Computed values

compound; symmetry; system; theory; remark; result; observed
Cs3RbCu2P2; Pm; -2.4% biaxial strain in the (100) plane; r2SCAN; doubtful; total (electronic + ionic) dielectric constant 12.1; -
BaSn2; Fd-3m; -; PBEsol+D3(BJ); -; atomic volume 29.1 Å3/atom; BaSn2 (P-3m1): volume = 34.65 Å³/atom (293 K, diffraction)
HfZr2N; Immm; -; PBEsol; -; "transverse wave speed c_T in a polycrystalline solid 2.487 km s⁻¹; Θ_D (elastic) 319.2 K"; -
TaNiGe; P6₃mc; -; PET-OMat-S (machine-learned potential); without LO-TO splitting; highest-frequency Γ mode without LO–TO splitting 258 cm^-1; -